First-principles data

compound	symmetry	system	measured	theory	remark	highest zone-center phonon frequency [cm⁻¹]
Ca$_2$Mg$_3$Pd$_2$	C2/m	+2% (001) biaxial strain, out-of-plane dimension fixed	-	PBEsol	without LO-TO splitting	266
V$_2$NP	P6$_3$/mmc	-	-	PBEsol	without LO-TO splitting	594
Mn2C	I4/mcm	on the lattice of Mn2B	-	PBEsol	without LO-TO splitting	433
BeCd3Te3Se	R3m	-	-	r2SCAN	without LO-TO splitting	400
ScIrFeGa	F-43m	-	-	MACE-MPA-0 (machine-learned potential)	without LO-TO splitting	237
ZrHf$_2$S$_2$Se$_4$	P3m1	-	-	r²SCAN+D3(BJ)	without LO-TO splitting	325
MgNb2Ni3	P4/mmm	-0.8% biaxial strain in the (001) plane	-	HSEsol	without LO-TO splitting	296
Ba2Rh2Zn	R-3m	-1.6% biaxial strain in the (0001) plane	-	r2SCAN	without LO-TO splitting	229
Mg$_4$Bi$_2$AsPO$_{12}$	Amm2	pressure: 3 GPa	-	PBEsol	without LO-TO splitting	1104
ZrTiSe$_4$	P2/m	-	-	r²SCAN+rVV10	without LO-TO splitting	287
HgCu$_2$Bi	Pmmn	-	-	r2SCAN	without LO-TO splitting	201
Y$_2$Sc$_2$AlN$_5$	R3m	+2% axial strain along [1$\bar{1}$00] at fixed cross-section	-	PBEsol	without LO-TO splitting	627
L12 FeCu$_3$	-	-	-	rVV10	not the ground state; without LO-TO splitting	246
RbKLiP	P6$_3$mc	-	-	HSE06	without LO-TO splitting	300
Zn$_2$GeO$_4$	Imma	-	Zn2GeO4 (R-3): highest zone-centre phonon 802 cm⁻¹ (micro-Raman)	HISS	without LO-TO splitting	747
monoclinic NiP$_2$	-	-	-	PET-OMAD-S (machine-learned potential)	without LO-TO splitting	471
SrAlO3	Pm-3m	+3% shear strain between [110] and [001]	-	r2SCAN	without LO-TO splitting	635
Sn$_3$Si$_6$C	Imm2	pressure: 1 GPa	-	PBEsol	without LO-TO splitting	494
Nb$_2$RuAl$_3$	R$\bar{3}$m	-	-	HISS	without LO-TO splitting	531
CdMn$_2$TiO$_6$	R3	-	-	PBEsol	without LO-TO splitting	616
Cd4ZnS4Se	R3m	-	-	PET-OMat-S (machine-learned potential)	without LO-TO splitting	301
Al$_5$P$_4$Sb	Imm2	-	-	PBEsol	without LO-TO splitting	437
Ga$_3$AlNP$_3$	Pmm2	-	-	HSE06	without LO-TO splitting	518
Cd$_2$Hg$_2$ZnSe$_5$	Imm2	-	-	Stillinger-Weber (force field)	without LO-TO splitting	303
MgO	P3m1	-	MgO (rocksalt, Fm-3m): highest zone-centre phonon 396.5 cm⁻¹ (single crystal, 295 K, infrared reflectance)	rigid-ion Morse (force field)	without LO-TO splitting	698
ScPtRhIn	F$\bar{4}$3m	-	-	PBEsol	without LO-TO splitting	229
CsNbCl6	R-3	at 4 GPa	-	PBEsol	without LO-TO splitting	379
In$_8$P$_7$As	R3m	-	-	PBEsol	without LO-TO splitting	329
Ti$_2$ZnN MAX phase	-	under biaxial strain of +2% in the (0001) plane	-	PET-MAD-S 1.6 (machine-learned potential)	without LO-TO splitting	584
InSe	R$\bar{3}$m	-	InSe (γ (3R), R3m): highest zone-centre phonon 225 cm⁻¹ (single crystal, A1 nonpolar mode, Raman scattering)	rVV10	without LO-TO splitting	210
D022-Mn3Ga	I4/mmm	-	-	PET-OMat-S (machine-learned potential)	without LO-TO splitting	269
TaP	I4$_1$md	under biaxial strain of -0.8% in the (001) plane	unstrained TaP (non-centrosymmetric body-centred tetragonal (NbAs type), I41md): highest zone-centre phonon 410.9 cm⁻¹ (single crystal, 300 K, polarized micro-Raman)	LDA	without LO-TO splitting	416